Task: estimate the r2SCAN+rVV10+SOC result for SrCaNI (P-3m1, no. 164).
Answer: average volume per atom 24.4 Å3/atom

Q: What does r²SCAN give for Al8P7As (R3m, no. 160)?
A: The average volume per atom is 20.8 Å3/atom.

Task: estimate the r²SCAN result for the strontium gallium selenide SrGa2Se4 (I422, no. 97).
Answer: average volume per atom 27.1 Å3/atom

Q: What does r²SCAN give for VRuCu2 (P4/mmm)?
A: The average volume per atom is 12.4 Å3/atom.

Task: estimate the r²SCAN result for the Sc-Ni-Cu compound ScNiCu (Cmcm, no. 63).
Answer: average volume per atom 14.5 Å3/atom

Task: estimate the PET-OMat-S (machine-learned potential) result for Hf2Ti4C3N (C2, no. 5).
Answer: average volume per atom 13.1 Å3/atom

Q: What does PBEsol give for the francium potassium fluoride FrK2F3 (P-3m1, no. 164)?
A: The average volume per atom is 21.7 Å3/atom.

Task: estimate the SG4 result for Mg2ScSn (P4/mmm) (+2.4% biaxial strain in the (001) plane).
Answer: average volume per atom 22.0 Å3/atom

Q: What does r²SCAN give for TiNb2Mn (Immm)?
A: The average volume per atom is 15.7 Å3/atom.

Task: estimate the r2SCAN+D3(BJ) result for HgZn4STe4 (R3m, no. 160) (ε_[1-100] = -0.5%, uniaxial).
Answer: average volume per atom 27.4 Å3/atom

Task: estimate the PET-OMat-S (machine-learned potential) result for the ytterbium ruthenium phosphide YbRu2P2 (I4/mmm, no. 139).
Answer: average volume per atom 15.4 Å3/atom

Q: What does PET-OMat-S (machine-learned potential) give for the hafnium zirconium titanium nitride HfZr4TiN6 (P4mm, no. 99)?
A: The average volume per atom is 11.7 Å3/atom.

Q: What does LDA give for BaPtSn2 (R-3m)?
A: The average volume per atom is 26.7 Å3/atom.

Task: estimate the PET-MAD-S 1.6 (machine-learned potential) result for the cesium barium bismuth antimonide Cs2Ba2BiSb (P-4m2, no. 115).
Answer: average volume per atom 53.8 Å3/atom

Q: What does r²SCAN give for wurtzite-derived Zn2PN3?
A: The average volume per atom is 10.4 Å3/atom.

Task: estimate the SevenNet-l3i5 (machine-learned potential) result for the calcium aluminum gallium oxide Ca2AlGaO5 (Cm, no. 8).
Answer: average volume per atom 12.2 Å3/atom

Q: What does PET-MAD-S 1.6 (machine-learned potential) give for the magnesium mercury oxide Mg4HgO5 (I4/m, no. 87)?
A: The average volume per atom is 10.5 Å3/atom.

Q: What does LDA give for the magnesium yttrium boride MgY2B6 (P6/mmm, no. 191)?
A: The average volume per atom is 10.8 Å3/atom.

Task: estimate the MACE-MPA-0 (machine-learned potential) result for IrAsO4 (I41md, no. 109).
Answer: average volume per atom 10.9 Å3/atom

Task: estimate the BEEF-vdW result for the zirconium molybdenum selenide ZrMoSe4 (Pmmn, no. 59).
Answer: average volume per atom 24.6 Å3/atom

Q: What does PET-MAD-S 1.6+D3(BJ) (machine-learned potential) give for SrN3Br (P21/m, no. 11)?
A: The average volume per atom is 17.9 Å3/atom.

Task: estimate the r²SCAN result for the Nb-Pt-Cu compound Nb2PtCu (I4/mmm, no. 139).
Answer: average volume per atom 15.6 Å3/atom

Task: estimate the r2SCAN+SOC result for the V-Rh compound VRh (P2/m, no. 10) (+2% (001) biaxial strain).
Answer: average volume per atom 13.7 Å3/atom
In the lab, unstrained VRh (P4/mmm) shows a volume of 13.58 Å³/atom (diffraction).

Q: What does HSE06 give for Sc2ZrPt3 (Immm)?
A: The average volume per atom is 18.7 Å3/atom.